Simulation summary

Compound, Symmetry, Method, Result, lab value
CaNi6Sn6, Immm, r2SCAN, unscreened intraband plasma energy 3.21 eV; lowest unscreened intraband plasma energy over electric-field directions 2.54 eV; lowest plasmon excitation energy 15.34 eV; opaque-surface solar absorptance α_sol 46 %; daylight transmittance of a 10 nm film 26 %; bandwidth of hyperbolic dispersion 0.00 eV, -
TiAg3, P4/nmm, r2SCAN, average QTAIM atomic volume of Ti 14.0 Å³; average QTAIM atomic volume of Ag 18.1 Å³, -
YAu2Al2, P4/nmm, r2SCAN, electric field gradient (EFG) Vzz at yttrium nuclei 3.21 ×10²¹ V/m²; (Vxx − Vyy)/Vzz at the Y site 0.00, -
Bi2(SO4)3, P21/c, r2SCAN, calculated energy band gap 4.71 eV, -
LuRu2, P63/mmc, r2SCAN, ΔEf -0.39 eV atom⁻¹, -
Y2SiO5, Pnma, r2SCAN, rigidity modulus 82.4 GPa; elastic modulus 211 GPa; Poisson coefficient 0.28; mass per unit volume 4.80 g/cc; bulk modulus (K) 160 GPa; elastic anisotropy (universal index) 0.28, "Y2SiO5 (C2/c): Poisson's ratio 0.31 (polycrystal, impulse excitation), density 4.54 g/cm³; Y2SiO5 (X2, C2/c): shear modulus 47 GPa (ceramic), bulk modulus 108 GPa (ceramic); Y2SiO5 (phase not stated): Young's modulus 123 GPa"
fairfieldite (Ca2Mn(PO4)2·2H2O), -, r2SCAN+U, electric field gradient (EFG) Vzz at calcium nuclei 1.74 ×10²¹ V/m²; (Vxx − Vyy)/Vzz at the Ca site 0.42; absolute value of the nuclear quadrupole coupling constant of calcium 1.71 MHz; max. NQR freq. (Ca) 0.360 MHz; electric field gradient (EFG) Vzz at manganese nuclei -2.57 ×10²¹ V/m²; (Vxx − Vyy)/Vzz at the Mn site 0.96, -
Ta2Nb5Ga, I4/mmm, r2SCAN, calculated energy band gap 0.00 eV, -